Relaxed structures from a DFT study of interstitial Mn in InN (P63mc)

They can include metastable forms and reference structures, such as a clean host or a free molecule. Learned potentials proposed many of the starting structures, and made any amorphous part.

A periodic cell (In36MnN36, charge +5, atomic moments summing to 3.9 μB), relaxed in DD-RSH-CAM with forces of up to 0.17 eV/Å left:
73
Lattice="10.6423 0 0 5.3212 9.2165 0 0 0 11.4437" pbc="T T T"
Mn 0.025 0.007 1.399
N 10.645 1.94 2.105
N 3.578 2.061 2.15
N 7.066 2.063 2.144
N 5.325 5.08 2.148
N 8.868 5.115 2.146
N 12.428 5.107 2.141
N 10.64 8.202 2.137
N 6.983 8.262 2.105
N 14.38 8.302 2.094
In 10.637 4.078 2.83
In 8.861 7.154 2.833
In 5.325 1.031 2.853
In 3.558 4.087 2.856
In 7.097 4.09 2.851
In 12.343 7.117 2.857
In 1.917 1.124 3.017
In 8.73 1.129 3.011
In 5.328 6.982 3.018
N 5.328 1.033 5.012
N 3.562 4.094 5.016
N 7.096 4.095 5.013
N 10.652 4.086 4.982
N 8.863 7.181 4.98
N 12.438 7.179 4.982
N 1.789 1.033 5.112
N 8.865 1.036 5.107
N 5.33 7.155 5.11
In 3.582 2.063 5.745
In 7.071 2.065 5.74
In 10.648 2.068 5.743
In 5.329 5.086 5.746
In 8.871 5.12 5.66
In 12.429 5.114 5.675
In 7.114 8.188 5.741
In 10.645 8.204 5.675
In 14.187 8.191 5.737
N 8.865 5.116 7.826
N 12.43 5.118 7.837
N 10.649 8.201 7.834
N 3.554 2.049 7.906
N 7.092 2.052 7.899
N 10.646 2.058 7.912
N 5.325 5.111 7.905
N 7.106 8.186 7.912
N 14.187 8.188 7.907
In 10.639 4.123 8.518
In 8.896 7.146 8.513
In 12.389 7.15 8.522
In 1.774 1.021 8.57
In 5.318 1.012 8.58
In 8.859 1.022 8.562
In 3.538 4.087 8.586
In 7.097 4.089 8.584
In 5.317 7.156 8.565
N 5.323 1.026 10.741
N 3.552 4.092 10.745
N 7.101 4.096 10.743
N 10.648 4.191 10.68
N 8.956 7.122 10.678
N 12.362 7.134 10.691
N 1.743 1.005 10.776
N 8.896 1.02 10.757
N 5.332 7.189 10.759
In 10.639 2.198 11.236
In 7.226 8.113 11.227
In 14.088 8.133 11.236
In 3.548 2.043 11.429
In 7.097 2.048 11.425
In 5.328 5.119 11.427
In 8.864 5.115 11.428
In 12.437 5.117 11.421
In 10.652 8.207 11.415

A periodic cell (In36MnN36, charge +3, atomic moments summing to 3.9 μB), relaxed in DD-RSH-CAM with forces of up to 0.15 eV/Å left:
73
Lattice="10.6423 0 0 5.3212 9.2165 0 0 0 11.4437" pbc="T T T"
Mn 0.017 0.006 1.346
N 10.646 1.948 2.102
N 3.572 2.058 2.147
N 7.068 2.061 2.146
N 5.324 5.082 2.144
N 8.868 5.116 2.144
N 12.426 5.112 2.14
N 7.002 8.247 2.1
N 10.642 8.2 2.139
N 14.34 8.275 2.092
In 10.633 4.083 2.838
In 8.856 7.157 2.838
In 5.321 1.031 2.86
In 3.555 4.089 2.859
In 7.094 4.091 2.858
In 12.364 7.132 2.852
In 1.91 1.109 3.008
In 8.732 1.116 3.005
In 5.327 6.993 3.008
N 5.326 1.034 5.011
N 3.56 4.093 5.011
N 7.096 4.095 5.011
N 10.65 4.086 4.985
N 8.863 7.179 4.983
N 12.437 7.179 4.98
N 1.786 1.031 5.103
N 8.864 1.034 5.101
N 5.328 7.156 5.102
In 8.869 5.119 5.683
In 12.432 5.114 5.686
In 10.646 8.209 5.686
In 14.188 8.191 5.749
In 3.579 2.066 5.756
In 7.072 2.068 5.755
In 10.648 2.068 5.753
In 5.328 5.086 5.756
In 7.114 8.188 5.751
N 8.859 5.111 7.837
N 12.43 5.112 7.839
N 10.646 8.202 7.838
N 3.549 2.045 7.91
N 7.09 2.048 7.908
N 10.643 2.054 7.918
N 5.322 5.107 7.909
N 7.103 8.184 7.916
N 14.186 8.186 7.915
In 10.643 4.131 8.503
In 8.902 7.146 8.501
In 12.389 7.148 8.506
In 1.778 1.024 8.565
In 5.321 1.018 8.577
In 8.862 1.028 8.56
In 3.545 4.093 8.578
In 7.101 4.096 8.577
In 5.324 7.154 8.557
N 5.327 1.027 10.748
N 3.555 4.094 10.748
N 7.105 4.097 10.747
N 10.651 4.2 10.677
N 8.963 7.12 10.676
N 12.353 7.129 10.683
N 1.744 1.003 10.779
N 8.907 1.015 10.771
N 5.334 7.197 10.767
In 10.647 2.213 11.238
In 7.239 8.109 11.231
In 14.076 8.122 11.226
In 3.549 2.046 11.424
In 7.1 2.05 11.423
In 5.329 5.117 11.422
In 8.864 5.115 11.424
In 12.439 5.117 11.417
In 10.652 8.211 11.413
